First-principles data

Formula & Symmetry & Case & Theory & Remark & Result & lab value \\
\hline
rhombohedral InGa3PAs3 (11-20) surface & R3m, No. 160 & film thickness 4.0 Å & r2SCAN & - & calculated electronic band gap 2.0 eV & - \\
D019 WIr3 & - & - & vdW-DF2 & - & atomic volume 16 Å3/atom & volume = 14.35 Å³/atom (diffraction) \\
hexagonal Al2O3 & P63/mmc, No. 194 & neutral Al vacancy (5-fold site), 40-atom supercell & vdW-DF-C09 & - & cell spin magnetic moment 3 μ_B; maximum atom-resolved spin moment 0.465 μ_B & - \\
1T-VS2 & P-3m1 & Br substituting for S, 1 in 18 & HSE06+D3(BJ) & doubtful: it includes the strain energy of another functional's geometry & substitutional energy -0.6 eV & - \\